B4 Ir4 La1 [P42/n]
functional: r²SCAN
volume per atom: 13.1 Å³ per atom
measured: volume = 12.99 Å³/atom (diffraction)

Ge1 Mn2 V1 [Fm-3m]
functional: r2SCAN+rVV10
volume per atom: 13.7 Å³ per atom

Dy2 Ni2 Zn1 [Cmmm]
functional: r²SCAN
volume per atom: 18.7 Å³ per atom

La5 N8 Zr3 [R-3m]
functional: r²SCAN
volume per atom: 15.6 Å³ per atom

Mo7CS16 [Cm]
functional: r2SCAN+D4
volume per atom: 18.1 Å³ per atom

CuNbTe2 [P21/m]
functional: r²SCAN
volume per atom: 22.7 Å³ per atom

TiO2 [P3221]
functional: r²SCAN
volume per atom: 18.0 Å³ per atom
measured: TiO2 (P42/mnm): volume = 10.39 Å³/atom (diffraction)

In1 Mn31 N32 [I4/mmm]
functional: r²SCAN
volume per atom: 9.3 Å³ per atom

Ti2Te [Pnma]
functional: PBEsol
volume per atom: 18.4 Å³ per atom

Ga3 Mo2 Zn9 [P-3m1]
functional: r²SCAN
volume per atom: 15.8 Å³ per atom

wurtzite InAs [P63mc]
functional: r2SCANh
volume per atom: 28.2 Å³ per atom
measured: InAs (F-43m): volume = 27.79 Å³/atom (diffraction)

CaLaCoNbO6 [Pc]
functional: r²SCAN
volume per atom: 12.3 Å³ per atom

In2SnS [I-42d]
functional: r2SCAN+rVV10
volume per atom: 30.6 Å³ per atom

Ag2 Al1 In1 Se4 [I-4]
functional: HSE06
volume per atom: 26.5 Å³ per atom

La1 Os2 Si2 [I4/mmm]
functional: r²SCAN
volume per atom: 18.0 Å³ per atom

BiOS [I4/mmm]
functional: rev-vdW-DF2
volume per atom: 19.0 Å³ per atom